Simulation summary

## Cd3SSe2 (Cc), sulfur-site arsenic (As_S), 1 in 6
HSE06 results
calculated energy gap between occupied and unoccupied states: 0.494 eV
net spin magnetic moment per cell: 1 Bohr magnetons
maximum local spin moment: 0.386 Bohr magnetons

## Y4Ru3Ni, (100) film, about 7 Å thick ({110} on the underlying cubic axes)
PBEsol results
length of lattice vector a: 4.743 Å
b-axis lattice constant: 13.38 Å
avg. NN distance rNN: 2.804 Å
thickness excluding van der Waals radii: 4.899 Å

## CuAg3Sb4 (Cm)
r²SCAN results
remark: doubtful: it includes the strain energy of another functional's geometry
formation energy from the elements: 0.2 eV per atom

## sodium peroxide (Immm), (010) facet, 4.8 Å film
r2SCAN+rVV10 results
VBM depth below vacuum: 3.8 eV

## ZnBi2F12, neutral bismuth vacancy (V_Bi) in a sheet, 30-atom cell
BEEF-vdW results
remark: doubtful
electron affinity (EA): 9.9 eV

## HfNb2C3 (P-3m1), (10-10) facet, 11.0 Å film
r2SCAN+SOC results
work function: 4.2 eV

## Sn3PtS4Se4 (P3m1), tin-site aluminum (Al_Sn) (site 1 of 3), 1 in 9
r2SCAN+rVV10 results
length of lattice vector a: 3.696 Å
lattice constant c: 23.07 Å
average distance from the dopant site to its 6 nearest neighbors: 2.565 Å
relative variation of the volume per atom: -2.513 %

## Hf3Si3N8 (C2), neutral N vacancy (site 4 of 4), 28-atom cell
r²SCAN results
remark: doubtful: the result may have an error that comes from the set-up or the analysis
average outward relaxation of the first-neighbor shell around the defect: -0.098 Å

## VAl4O7 (Cmcm), neutral V vacancy, 48-atom cell
PBEsol results
net spin magnetic moment per cell: 7 Bohr magnetons
maximum local spin moment: 1.917 Bohr magnetons

## KEuPdO3 (C2/m)
PBEsol results
length of lattice vector a: 13.00 Å
b-axis lattice constant: 3.899 Å
lattice constant c: 7.315 Å

## coesite (silica)
r²SCAN results
length of lattice vector a: 7.149 Å
b-axis lattice constant: 12.40 Å
lattice constant c: 7.137 Å
crystal density: 2.899 g cm⁻³
avg. NN distance rNN: 1.611 Å
angle β between the conventional lattice vectors a and c: 119.5 degrees
observed: a = 7.146, b = 12.392, c = 7.178 Å (single crystal, single-crystal X-ray diffraction, on the paper's own axes), density 2270 kg/m³ (α tridymite)

## Rh4Ni (I4/mmm)
PBEsol results
density of states within about 0.2 eV of the Fermi energy: 1.491 states/eV per atom

## InAl4PAs4 (Cm), (010) facet, 8.1 Å film
optB86b-vdW results
calculated E_gap: 1.2 eV

## Ir6CoNi (C2/m)
r²SCAN results
density of states within about 0.4 eV of the Fermi energy: 0.934 states/eV per atom
degree of spin polarisation around EF: -14.90 %
maximum local spin moment: 1.931 Bohr magnetons

## La9ScSn2 (P4/mmm), Al substituting for Sn, 1 in 4
PET-MAD-S 1.6 (machine-learned potential) results
remark: doubtful: it relaxed to a cell whose proportions differ from the given one's by over 8%
substitution energy E_sub: 1.1 eV

## Sc5ZrSb6 (C2/m)
PBEsol results
density of states within about 0.4 eV of the Fermi energy: 0.303 states/eV per atom
Hill shear modulus: 40.04 GPa
aggregate Young's modulus Y (VRH): 102.3 GPa
Poisson's ratio from the Hill-averaged bulk and shear moduli: 0.278
isotropic aggregate VP: 4.672 km s⁻¹
shear sound speed (polycrystalline): 2.593 km s⁻¹

## trivanadium heptoxide (Pmmn), neutral vanadium vacancy (Vac_V) (7-fold site), 40-atom cell
rVV10 results
maximum host-atom displacement: 0.487 Å

## CaIrAl4Si2 (P4/mmm), neutral silicon antisite on the aluminum site (Si_Al), 32-atom cell, from the pure elements
r2SCAN+SOC results
remark: doubtful: it includes the strain energy of another functional's geometry
ΔEf: 0.7 eV

## 1T-Li2NiO2, (0001) facet, 9.9 Å film
HSE06 results
avg. NN distance rNN: 1.934 Å
geometric slab thickness excluding atomic radii: 8.579 Å
minimum atomic pair distance r_min: 1.880 Å

## In2AlF6 (C2/m), (010) facet, 7.2 Å film
SG4 results
remark: doubtful: it includes the strain energy of another functional's geometry
γ_surf: 0.2 J/m^2

## Zr4NbCN4 (R-3m), neutral niobium antisite on the zirconium site (Nb_Zr) (next to 3 C and 3 N), 30-atom cell, from the pure elements
optPBE-vdW results
remark: doubtful: it includes the strain energy of another functional's geometry
ΔEf: 1.0 eV

## WMo2S6 (Cm), sheet, 4 layers
rev-vdW-DF2 results
calculated E_gap: 0.9 eV

## Sc4GaC2Sb (P-6m2), (11-20) surface, 8.3 Å film
MACE-MPA-0 (machine-learned potential) results
γ_surf: 1.3 J/m^2

## LaAgOSe (P4/nmm)
MACE-MPA-0 (machine-learned potential) results
Hill shear modulus: 31.50 GPa
aggregate Young's modulus Y (VRH): 81.93 GPa
elastic stiffness coefficient c11: 134.5 GPa
elastic stiffness coefficient c12: 49.77 GPa
elastic stiffness coefficient c13: 46.91 GPa
elastic stiffness coefficient c33: 80.28 GPa